DFT results

compound  space group  system  theory  remark  result  measured
tetragonal RuSn2  I4/mcm, tetragonal  -  BLYP  -  mean atomic volume 21.9 Å^3/atom  volume = 19.37 Å³/atom (diffraction)
monoclinic La3Co2Ge4 (0 1 0) surface  C2/m, monoclinic  film thickness 8.3 Å  HSE  -  electronic density of states near the Fermi level (within about 0.2 eV) 0.456 states/eV per atom  -
monoclinic Y3Ag2Si4  C2/m, monoclinic  -  HSE  -  electronic density of states near the Fermi level (within about 0.4 eV) 0.286 states/eV per atom  -
monoclinic In3Ga2AlSb6  Pm, monoclinic  point defect As_Sb (next to 1 Ga and 3 In), sublattice concentration 1/12  optB86b-vdW  doubtful: it includes the strain energy of another functional's geometry  energy of substitution -0.25 eV  -